DFT results

hafnium zirconium titanium oxide HfZrTi<sub>2</sub>O<sub>8</sub> (Cm, monoclinic), -0.8% (001) biaxial strain / r2SCAN / conduction-band effective mass 0.92 m_e
Zn2Pb2AsP2Sb (P1) / PBEsol / volume per atom 26.2 Å³/atom
La<sub>4</sub>PbAsTe<sub>2</sub> (P2/m, monoclinic) / PBEsol / volume per atom 32.3 Å³/atom
Ge<sub>2</sub>Mg<sub>2</sub>S<sub>3</sub>Te (Cm, monoclinic) / r2SCAN (remark: doubtful: it includes the strain energy of another functional's geometry) / enthalpy of formation -0.74 eV per atom
C<sub>8</sub>H<sub>10</sub>O<sub>4</sub> (P2<sub>1</sub>, monoclinic) / r2SCAN+D3(BJ) / volume per atom 8.3 Å³/atom [experiment: volume 8.64 Å³/atom (291 K, diffraction)]
Co3GaAl2In (C2/m), -3% biaxial strain in the (001) plane / PBEsol / magnetic moment 0.11 μ_B/atom
C6H11NO2 (Pna21), at 4 GPa / LDA / computed minimum direct energy gap 4.480 eV
BiAs<sub>3</sub>Se<sub>6</sub> (P2<sub>1</sub>/m, monoclinic), +1.5% (001) biaxial strain / HSE06 (remark: doubtful: two programs disagree under PBEsol) / largest Bi–ligand distance in the first coordination shell 3.850 Å
Y-Hf-Zr-Cu compound YHfZr<sub>6</sub>Cu<sub>4</sub> (I4mm, tetragonal) / r2SCAN / volume per atom 19.7 Å³/atom
Sc-Au-Bi compound ScAu<sub>6</sub>Bi (P4/mmm, tetragonal) / SevenNet-l3i5 (machine-learned potential) (remark: doubtful: it relaxed to a cell whose proportions differ from the given one's by over 8%) / softest optical mode frequency at q = 0 (negative if unstable) 35.40 cm-1
Ti<sub>3</sub>B<sub>2</sub>O (C2/c, monoclinic) / r2SCAN / mean density of states in a window of roughly ±0.4 eV centred on E<sub>F</sub> 0.245 states/eV per atom / energy relative to the C2/m ordering -18.85 meV atom⁻¹
yttrium rhodium phosphide YRh<sub>2</sub>P<sub>2</sub> (P4/nmm, tetragonal) / r2SCAN / volume per atom 15.9 Å³/atom
vanadium tin platinum sulfide VSn<sub>2</sub>PtS<sub>8</sub> (P2/m, monoclinic) / rev-vdW-DF2 / min. Sn–1NN distance 2.560 Å / largest Sn–ligand distance in the first coordination shell 2.576 Å
lithium ruthenium selenide LiRuSe<sub>3</sub> (R-3, rhombohedral) / r2SCAN+rVV10 (remark: doubtful: it includes the strain energy of another functional's geometry) / enthalpy of formation -0.48 eV per atom
iron cobalt fluoride FeCoF<sub>6</sub> (R-3, rhombohedral) / PBEsol / volume per atom 12.5 Å³/atom
yttrium gallium oxide Y<sub>3</sub>GaO<sub>6</sub> (Cmc2<sub>1</sub>, orthorhombic), at 2.5 GPa / r2SCAN / largest Y–ligand distance in the first coordination shell 2.545 Å / (V − V<sub>0</sub>)/V<sub>0</sub> -1.589 %
C<sub>7</sub>H<sub>5</sub>Br<sub>2</sub>NO<sub>2</sub> (P-1, triclinic), uniaxial [001] strain of -3%, laterally clamped / HSE06+D3(BJ) (remark: doubtful) / conduction-band effective mass 4.72 m_e
Y-Ni-In compound YNiIn (Pnma, orthorhombic) / PET-OMat-S (machine-learned potential) / softest optical mode frequency at q = 0 (negative if unstable) 65.52 cm-1
Ti-Mn-Pd compound TiMnPd<sub>6</sub> (P4/mmm, tetragonal) / r2SCAN / magnetic moment 0.58 μ_B/atom
ScOF (R-3m, rhombohedral) / HISS / volume per atom 10.7 Å³/atom [experiment: ScOF (P21/c): volume 11.46 Å³/atom (diffraction)]
WSBr<sub>4</sub> (P-1, triclinic) / r2SCAN+D3(BJ) / absorption edge at α = 10 μm⁻¹ 1.749 eV / spectral reflectance at 589 nm 28.95 % / refractive index at 589 nm 2.893 / extinction coefficient k at 589 nm 1.063 / refractive index at 193 nm 1.981 / extinction coefficient k at 193 nm 0.868
Co-Pd compound Co<sub>4</sub>Pd (I4/mmm, tetragonal), -1.5% (100) biaxial strain / MEAM (force field) / volume per atom 11.6 Å³/atom
Zr<sub>2</sub>TaS<sub>5</sub>Te (Cm, monoclinic), +1% (001) biaxial strain / HSE06+D3(BJ) / mean density of states in a window of roughly ±0.2 eV centred on E<sub>F</sub> 0.277 states/eV per atom / energy difference ΔE with respect to the unstrained lattice 2.102 meV atom⁻¹ / average in-plane normal stress (+ tensile, − compressive) 1.572 GPa
barium vanadium sulfide BaVS<sub>3</sub> (Pm-3m, cubic) / mBEEF (remark: doubtful) / highest spin moment of any atom 1.423 Bohr magnetons